formula & space group & case & method & remark & result & measured \\
\hline
hexagonal PdFe & P$\bar{6}$m2, No. 187 & - & EAM (force field) & - & second-order elastic constant C$_{44}$ 36.26 GPa; Poisson's ratio (Voigt–Reuss–Hill average) 0.367; longitudinal wave speed c$_L$ in a polycrystal 4.685 km/s; shear sound speed (polycrystalline) 2.145 km/s; Debye characteristic temperature from elastic data 303.7 K & - \\
rhombohedral FeZnTe$_2$ & R3m, No. 160 & - & MACE-MPA-0 (machine-learned potential) & not the ground state & second-order elastic constant C$_{44}$ 19.19 GPa; Poisson's ratio (Voigt–Reuss–Hill average) 0.299; longitudinal wave speed c$_L$ in a polycrystal 3.620 km/s; shear sound speed (polycrystalline) 1.938 km/s; Debye characteristic temperature from elastic data 210.5 K & - \\
double perovskite strontium copper tellurate & - & - & SevenNet-0 (machine-learned potential) & - & second-order elastic constant C$_{44}$ 16.06 GPa; Poisson's ratio (Voigt–Reuss–Hill average) 0.381; longitudinal wave speed c$_L$ in a polycrystal 4.983 km/s; shear sound speed (polycrystalline) 2.188 km/s; Debye characteristic temperature from elastic data 312.4 K & Debye temperature = 381 K (polycrystal, calorimetric, T^3 term of the heat capacity below 10 K) \\
wurtzite GaP & P63mc & on the lattice of AlP & PET-MAD-S 1.6 (machine-learned potential) & - & second-order elastic constant C$_{44}$ 41.30 GPa & - \\
rock-salt titanium nitride & Fm$\bar{3}$m, No. 225 & - & BLYP & - & second-order elastic constant C$_{44}$ 160.8 GPa; Poisson's ratio (Voigt–Reuss–Hill average) 0.229; longitudinal wave speed c$_L$ in a polycrystal 9.770 km/s; shear sound speed (polycrystalline) 5.794 km/s; Debye characteristic temperature from elastic data 887.2 K & C44 = 163 GPa (cubic), Poisson's ratio = 0.25, longitudinal speed of sound = 9.4 km/s (Brillouin scattering), transverse speed of sound = 5.72 km/s (Brillouin scattering), Debye temperature = 636 K (B1, calorimetric, computed per mole of metal atoms only, low-temperature specific heat) \\
B2 CoAl & Pm-3m & - & DFT-PBE & - & second-order elastic constant C$_{44}$ 141.0 GPa; Poisson's ratio (Voigt–Reuss–Hill average) 0.246; longitudinal wave speed c$_L$ in a polycrystal 7.279 km/s; shear sound speed (polycrystalline) 4.221 km/s; Debye characteristic temperature from elastic data 616.4 K & Debye temperature = 630 K (calorimetric, adiabatic low-temperature calorimetry) \\
wurtzite cadmium sulfide & - & - & MACE-MPA-0+D3(BJ) (machine-learned potential) & - & second-order elastic constant C$_{44}$ 10.13 GPa; Poisson's ratio (Voigt–Reuss–Hill average) 0.405; longitudinal wave speed c$_L$ in a polycrystal 3.866 km/s; shear sound speed (polycrystalline) 1.548 km/s; Debye characteristic temperature from elastic data 177.8 K & C44 = 14.9 GPa (hexagonal, single crystal, constant electric field), Poisson's ratio = 0.38, longitudinal speed of sound = 4.5 km/s (single crystal, 300 K, piezoelectrically active mode), transverse speed of sound = 1.84 km/s (wurtzite), Debye temperature = 215 K (from elastic constants, low-temperature limit, T = 0) \\
trigonal GaAlP$_2$ & P3m1, No. 156 & - & PET-MAD-S 1.6 (machine-learned potential) & - & second-order elastic constant C$_{44}$ 40.13 GPa; Poisson's ratio (Voigt–Reuss–Hill average) 0.248; Vickers hardness (empirical model) 7.376 GPa; longitudinal wave speed c$_L$ in a polycrystal 6.724 km/s; shear sound speed (polycrystalline) 3.893 km/s; Debye characteristic temperature from elastic data 470.5 K & - \\
VTaCSi & R3m & - & SevenNet-l3i5 (machine-learned potential) & - & second-order elastic constant C$_{44}$ 74.73 GPa; Poisson's ratio (Voigt–Reuss–Hill average) 0.350; longitudinal wave speed c$_L$ in a polycrystal 5.542 km/s; shear sound speed (polycrystalline) 2.659 km/s; Debye characteristic temperature from elastic data 382.1 K & - \\
dhcp Pd & P63/mmc & - & GFN1-xTB (tight binding) & - & second-order elastic constant C$_{44}$ 14.82 GPa; Poisson's ratio (Voigt–Reuss–Hill average) 0.457; longitudinal wave speed c$_L$ in a polycrystal 3.858 km/s; shear sound speed (polycrystalline) 1.082 km/s; Debye characteristic temperature from elastic data 146.1 K & Pd (Fm-3m): longitudinal speed of sound = 4.68 km/s (polycrystal), transverse speed of sound = 1932 m/s (polycrystal, 293 K); Pd (fcc, Fm-3m): Poisson's ratio = 0.39; Pd (phase not stated): Debye temperature = 274 K (low temperature limit) \\
trigonal Hg$_3$Zn$_3$SSe$_5$ & P3m1, No. 156 & - & Stillinger-Weber (force field) & - & second-order elastic constant C$_{44}$ 21.03 GPa; Poisson's ratio (Voigt–Reuss–Hill average) 0.329; longitudinal wave speed c$_L$ in a polycrystal 3.749 km/s; shear sound speed (polycrystalline) 1.893 km/s; Debye characteristic temperature from elastic data 216.7 K & - \\
tetragonal NaAgBr$_2$ & P4/mmm, No. 123 & - & PET-MAD-S 1.6 (machine-learned potential) & - & second-order elastic constant C$_{44}$ 10.49 GPa; Poisson's ratio (Voigt–Reuss–Hill average) 0.330; longitudinal wave speed c$_L$ in a polycrystal 3.313 km/s; shear sound speed (polycrystalline) 1.668 km/s; Debye characteristic temperature from elastic data 190.3 K & - \\